We ran DFT (PBEsol) on CrVO4-type InVO₄ and found that its calculated Eg^dir is 3.13 eV.

We ran DFT (r2SCAN) on KLi2GdN2 (space group P-3m1) and found that its calculated Eg^dir is 0.72 eV.

When F10 Na1 Sb3 (P63) is measured, the band gap is 5.0 eV. We ran DFT (r2SCAN) on F10 Na1 Sb3 (space group P6₃) and found that its calculated Eg^dir is 5.50 eV.

We ran hybrid DFT (HSE06) on Cs2Zn3SnAs4 (space group Ibam) and found that its calculated Eg^dir is 0.62 eV.

We ran DFT (r2SCAN) on Al1 Ca2 O6 Os1 (space group P2₁/c) and found that its calculated Eg^dir is 1.18 eV.

We ran r2SCAN+rVV10 on S14 W3 (space group Cm) and found that its calculated Eg^dir is 1.44 eV.

When Ag2 Cs1 Sc3 Te6 (space group C2/m) is calculated with HSEsol, the calculated Eg^dir is 1.25 eV, the mass per unit volume is 5.66 g/cm^3 and the energy above the lowest-energy combination of other phases is -4 meV/atom.

When Li3As (space group Fm-3m) is calculated with DFT (PBE), the calculated Eg^dir is 2.33 eV.